Computed values

As measured, TiSi2 (Fddd) has a volume of 14.14 Å³/atom (diffraction). DFT-r2SCAN predicts that C54-titanium disilicide has a volume of 14.0 Å^3/atom.

DFT-r2SCAN predicts that Fe2Tc3Si3 (P6_3/mcm, no. 193) has a volume of 12.3 Å^3/atom.

HSE06+D3 predicts that ordered Mg0.8Zn0.2O (I4/m, no. 87) has a volume of 9.1 Å^3/atom.

r²SCAN+rVV10 predicts that Al2CuV (P4/mmm, no. 123) has a volume of 13.4 Å^3/atom.

r²SCAN+U predicts that W8ScLu7O32 (C2, no. 5) has a volume of 11.7 Å^3/atom.

DFT-r2SCAN gives Cu2EuO4 (I4_1/a, no. 88) a volume of 11.3 Å^3/atom.

DFT-r2SCAN gives calcium manganite (R-3, no. 148) a volume of 11.5 Å^3/atom.

DFT-r2SCAN gives PbKF5 (C2/c, no. 15) a volume of 20.5 Å^3/atom.

DFT-r2SCAN gives Cu3Pd4La2 (Cmce, no. 64) a volume of 17.9 Å^3/atom.

r²SCAN+rVV10 gives In5As3S3 (Pmm2, no. 25) a volume of 28.0 Å^3/atom.

r²SCANh predicts that Be8OsMg7Si16P32 (P1, no. 1) has a volume of 18.5 Å^3/atom.

HSEsol gives Mg15SrTe8S8 (C2, no. 5) a volume of 27.7 Å^3/atom.

DFT-r2SCAN predicts that Ag2Ba2Te3 (R-3m, no. 166) has a volume of 34.9 Å^3/atom.

DFT-HSE06 gives TaCa3O6 (R-3, no. 148) a volume of 14.4 Å^3/atom.

DFT-r2SCAN predicts that MgCu2-type Co2Gd has a volume of 15.6 Å^3/atom.

DFT-r2SCAN gives Ga3Rh4Y (R-3m, no. 166) a volume of 15.1 Å^3/atom.